* arsenopyrite iron arsenic sulfide: r²SCAN+rVV10 density 6.39 g cm⁻³, decomposition energy (negative if stable) -36 meV/atom, cohesive energy per atom 4.09 eV/atom [expt.: density = 6.1 g/cm³ (arsenopyrite, 298 K)]
* BaInGeF (P4/nmm): HSE average volume per atom 24.4 Å³ per atom
* LuScO<sub>3</sub> (lutetium scandate) (No. 185): r²SCAN conduction-band density of states effective mass 4.07 mₑ, valence-band DOS effective mass 4.24 mₑ, minimum energy separation to the next conduction band for states near the CBM 0.00 eV, electron effective mass in the lightest direction 0.66 mₑ, abs(E<sub>c</sub>↑ − E<sub>c</sub>↓) 0.00 eV, interband spacing to the next-higher band at the electron band edge 0.00 eV
* Mg2SnSiP4 (I-4): r²SCAN's bands fitted to HSE06's (with spin-orbit coupling) E<sub>g</sub> used (HSE06+SOC) 2.33 eV
* Mg2ZnS3 (Cc): r²SCAN density 2.70 g cm⁻³, decomposition energy (negative if stable) 29 meV/atom, cohesive energy per atom 3.70 eV/atom
* Nb<sub>2</sub>MoB<sub>2</sub> (No. 127): r²SCAN net magnetization 0.00 Bohr magnetons per atom
* Zr8N5 (P-4m2): r²SCAN, from the optical spectrum free-carrier plasma frequency ω<sub>p</sub> 3.18 eV
* SiTe (R-3m): optB86b-vdW density 5.03 g cm⁻³, decomposition energy (negative if stable) 60 meV/atom, Fermi-level density of states 0.08 per eV per atom
* ordered Hf<sub>0.2</sub>Zr<sub>0.8</sub>C (No. 139): r²SCAN density 7.73 g cm⁻³, decomposition energy (negative if stable) 3 meV/atom, cohesive energy per atom 7.74 eV/atom, Fermi-level density of states 0.12 per eV per atom
* AgAlGeTe<sub>4</sub> (No. 82): AMSET without the carriers' screening of phonons (r²SCAN's bands fitted to HSE06's, with spin-orbit coupling) fraction of electron scattering due to polar phonons in the pure crystal at 600 K 98 %, AMSET n-type PF_best/PF_worst at 600 K and the optimal doping for the best axis 1.6, n-type PF_max at 600 K (AMSET, best axis) 13.0 μW/(cm K²), electrical conductivity σ calculated with AMSET for 10¹⁹ cm⁻³ electron doping at 600 K 92 S/cm, AMSET-calculated mobility at 600 K for an electron concentration of 10¹⁹ cm⁻³ 58 cm2/V·s
* Mg<sub>3</sub>Al<sub>2</sub>S<sub>6</sub> (No. 146), (11-20) surface plane: r²SCAN+rVV10 surface formation energy 0.65 J m⁻²
* Hg<sub>2</sub>BeTe<sub>3</sub> (No. 36): r²SCAN lattice contribution to the thermal conductivity at room temperature, maximized over direction (Boltzmann equation, r2SCAN functional) 0.83 W/(m·K)
* HgTa2O6 (Pbcn): HSE formation energy -2.32 eV/atom
* Cu<sub>2</sub>InTe<sub>3</sub> (No. 9): r²SCAN+rVV10 density 6.21 g cm⁻³, decomposition energy (negative if stable) 2 meV/atom, cohesive energy per atom 3.31 eV/atom, Fermi-level density of states 0.41 per eV per atom
* KNbSe2 (P63/mmc): Boltzmann equation in r²SCAN+rVV10 wave-like tunneling fraction of the lattice thermal conductivity at room temperature from the Boltzmann transport equation with r2SCAN 1.69 %, maximum-to-minimum directional phonon thermal conductivity ratio at room temperature from vdW-corrected r²SCAN 1.77, vdW-corrected r2SCAN phonon thermal conductivity κ<sub>ph</sub> in the direction of poorest heat conduction at room temperature 5.40 W/(m·K), r2SCAN+vdW average phonon linewidth-to-frequency ratio at room temperature 0.8 %, direction-averaged lattice contribution to the thermal conductivity at room temperature from Boltzmann transport theory at the r2SCAN level 8.16 W/(m·K)
* NbCuAl (No. 38): phonons alone in r²SCAN, at 300 K conduction-electron mean free path at room temperature calculated with r2SCAN plus any correction for spin-orbit interaction 6.0 nm, intrinsic (phonon-limited) resistivity ρ<sub>e</sub>-ph at room temperature (r²SCAN plus SOC correction, if any) 40.31 uOhm cm
* MgCr<sub>4</sub>Se<sub>8</sub> (No. 216): r²SCAN density 5.02 g cm⁻³, decomposition energy (negative if stable) 46 meV/atom, cohesive energy per atom 3.59 eV/atom, Fermi-level density of states 0.16 per eV per atom
* ScHf<sub>2</sub>NbCo<sub>8</sub> (No. 160): r²SCAN average volume per atom 13.4 Å³ per atom
* Pt<sub>2</sub>Se<sub>3</sub> (No. 12): r²SCAN average volume per atom 21.5 Å³ per atom
* A-site-ordered perovskite BaLaCo<sub>2</sub>O<sub>6</sub> (No. 123): r²SCAN maximum local moment m<sub>max</sub> 1.98 μ_B, magnetic polarization J 0.48 T, absolute value of the spin polarization at E<sub>F</sub> 43 %, energy of the lowest non-ferromagnetic order relative to the ferromagnetic state 81 meV per magnetic atom [expt.: saturation moment per atom = 0.3 μB (5 K, SQUID magnetometry)]
* EuGd2Te4 (P2/m): HSE calculated energy gap 0.70 eV
* Fe<sub>5</sub>Ni<sub>7</sub> (No. 123), j: 0.2, double counting: fixed, bands: r2scan, kelvin: 600: r²SCAN+DMFT at 600 K with J = 0.2 eV and a fixed double counting sensitivity of the electrical resistivity to a factor-of-ten decrease in the assumed scattering rate 65 %
* Ca<sub>3</sub>Cu<sub>2</sub>O<sub>5</sub> (No. 71): Boltzmann equation in r²SCAN+U wave-like tunneling fraction of the lattice thermal conductivity at room temperature from the Boltzmann transport equation with r2SCAN+U 8.01 %, mean fractional linewidth ⟨Γ/ω⟩ at room temperature from the r2SCAN+U phonon Boltzmann equation 2.59 %
* BaCdOTe (P63mc): PBEsol, with HSE06's band energies product of the electron mobility and the 3/2 power of the relative DOS effective mass 21 cm2/V·s, product of the hole mobility and the 3/2 power of the relative DOS effective mass 22 cm2/V·s, μ<sub>p</sub> in the basal plane of a uniaxial (tetragonal, trigonal or hexagonal) crystal 59 cm2/V·s, electron mobility μ<sub>n</sub> parallel to c (tetragonal, trigonal or hexagonal symmetry) 140 cm2/V·s, ambipolar charge-carrier mobility (μ<sub>amb</sub>) 66.1 cm2/V·s